Simulation summary

crystal	symmetry	system	method	remark	calculated min. direct gap [eV]	observed
triclinic GaPS₂TeSe	P1, #1	-	PBEsol+D3(BJ)	-	1.640	-
wurtzite magnesium telluride	-	pressure: 4 GPa	mBEEF	-	3.909	MgTe (β, wurtzite, P63mc) at ambient pressure: band gap = 3.49 eV (direct)
hexagonal CsZnSb (cesium zinc antimonide)	P6₃/mmc, #194	-	M06-SX	-	0.956	-
monoclinic HfO2	P21/c	+1% uniaxial strain along [001]	mBJ	-	5.797	unstrained HfO2 (monoclinic, P21/c): smallest direct gap = 5.61 eV (powder, 300 K, diffuse reflectance)
zincite (zinc monoxide)	-	-	r²SCAN+D3(BJ)	-	1.252	band gap = 3.2 eV (300 K)
monoclinic Mg₂Cd₂Hg₂TeS₅	C2, #5	under uniaxial strain of +3% in the [010] direction	LDA	-	0.506	-
tetragonal BeGaAlSe₄ (beryllium gallium aluminum selenide)	I4̄, #82	-	BEEF-vdW	-	1.719	-
rhombohedral strontium hafnium oxide	R3̄, #148	(0001) plane strained biaxially by -1%	HSE06	-	6.366	SrHfO3 (Pnma): band gap = 6.1 eV (film, spectroscopic ellipsometry)
orthorhombic Ca₂PF	Pmmn, #59	(001) plane strained biaxially by +2%	MS1	-	1.792	-
orthorhombic Cd₂ZnSeTe₂	Imm2, #44	-	HISS+SOC	-	1.565	-
rhombohedral Mg₃CdS₄ (magnesium cadmium sulfide)	R3̄m, #166	-	DD-r²SCANH	-	3.976	-
BaScSiF	P4/nmm	-	PBEsol	-	0.500	-
monoclinic Mg₂HfS₃O	Cm, #8	-	r²SCAN	-	2.810	-
CaZrO3	R3c	-	HSE06	-	6.229	-
monoclinic Sc₂Ti₂O₇ (scandium titanium oxide)	C2/m, #12	using the Sc₂Si₂O₇ cell parameters	HSE06	-	5.460	-
TeSe2	R-3m	+2% biaxial strain in the (0001) plane	revM06	doubtful	1.196	-